Simulation summary

Compound, Symmetry, System, Functional, Remark, Result, measured
orthorhombic Ga2AlAs2Sb, "Imm2, orthorhombic", -2.25% uniaxial strain parallel to [100], PBEsol, -, E_strain 4.140 meV/atom; uniaxial tensile stress (negative in compression) -2.348 GPa, -
cubic LiCdAuSn, "F-43m, cubic", using the LiInAuSn cell parameters, r²SCAN+D3(BJ), -, D(E) averaged from about 0.2 eV below to about 0.2 eV above EF 0.246 states/eV per atom, -
monoclinic CdPtGe2O4, "Cm, monoclinic", -, r²SCAN+rVV10, -, D(E) averaged from about 0.2 eV below to about 0.2 eV above EF 0.225 states/eV per atom, -
trigonal Hg3Zn2CdS3Se3, "P31m, trigonal", -, r²SCAN, -, electron effective mass 0.06 mₑ, -
cubic K2SnBr6, Fm-3m, -, PBE, -, calculated lowest direct bandgap 1.221 eV, -
monoclinic TaMo2CN2, "Cm, monoclinic", (100) plane strained biaxially by +0.8%, PBEsol, -, cell volume per atom 10.4 Å³/atom, -
orthorhombic Fe2Co2PtNi, "Amm2, orthorhombic", (001) plane strained biaxially by +1%, MACE-MPA-0 (machine-learned potential), -, cell volume per atom 12.3 Å³/atom, -
Hg4SeTe3, I-42m, -, Stillinger-Weber (force field), -, polycrystalline shear modulus in the Voigt-Reuss-Hill approximation 15.29 GPa; Young's modulus (Voigt–Reuss–Hill average) 41.15 GPa; C11 59.70 GPa; C12 36.79 GPa; C13 36.83 GPa; C33 59.52 GPa, -
cubic MoP, "Fm-3m, cubic", -, PET-MAD-S 1.6 (machine-learned potential), -, ΔE relative to the WC-type structure 708.8 meV/atom, -
TiGe, F-43m, -, PBEsol, -, theoretical density 4.185 g/cm³; ⟨dNN⟩ 2.495 Å; unit-cell parameter a 5.762 Å; mean bond length between the Ti site and its 4 nearest neighbours 2.495 Å, "TiGe (orthorhombic, Pmm2): density = 5.86 g/cm³"
orthorhombic GaB2P3, "Cmc2_1, orthorhombic", -, PBE, -, unit-cell parameter a 3.384 Å; cell length b 18.07 Å; c-axis lattice parameter 5.656 Å; theoretical density 3.539 g/cm³; ⟨dNN⟩ 2.034 Å; minimum first-shell coordination distance d_min of B 1.976 Å, -
tetragonal CdCoO2, "P4/mmm, tetragonal", -, SCAN, not the ground state, calculated energy gap 0.00 eV, -
monoclinic MoSSe, "Cm, monoclinic", "+1.5% biaxial strain parallel to (100), zero out-of-plane strain", SevenNet-l3i5+D3(BJ) (machine-learned potential), -, E_strain 5.834 meV/atom; mean in-plane stress (negative in compression) 3.222 GPa, -
rhombohedral KNbO3, -, +0.5% uniaxial strain parallel to [11-20], PBE, -, c-axis lattice parameter 7.059 Å; theoretical density 4.455 g/cm³; ⟨dNN⟩ 2.068 Å; minimum first-shell coordination distance d_min of Nb 1.883 Å; distance from niobium to the furthest atom in its first coordination sphere 1.918 Å; mean ε_trans -0.199 %, unstrained KNbO3 (Amm2): density = 4.64 g/cm³ (298 K)
zinc-blende SiC, -, (111) plane strained biaxially by +0.5%, GFN1-xTB (tight binding), -, lowest q = 0 optical phonon frequency ν_opt (minus sign if imaginary) 675.9 cm-1, -
orthorhombic Ga3P2Sb, "Imm2, orthorhombic", -, GW (G0W0 from PBE), -, calculated energy gap 1.17 eV, "Ga3P2Sb (alloy, F-43m): band gap = 1.7 eV (film, spectroscopic ellipsometry)"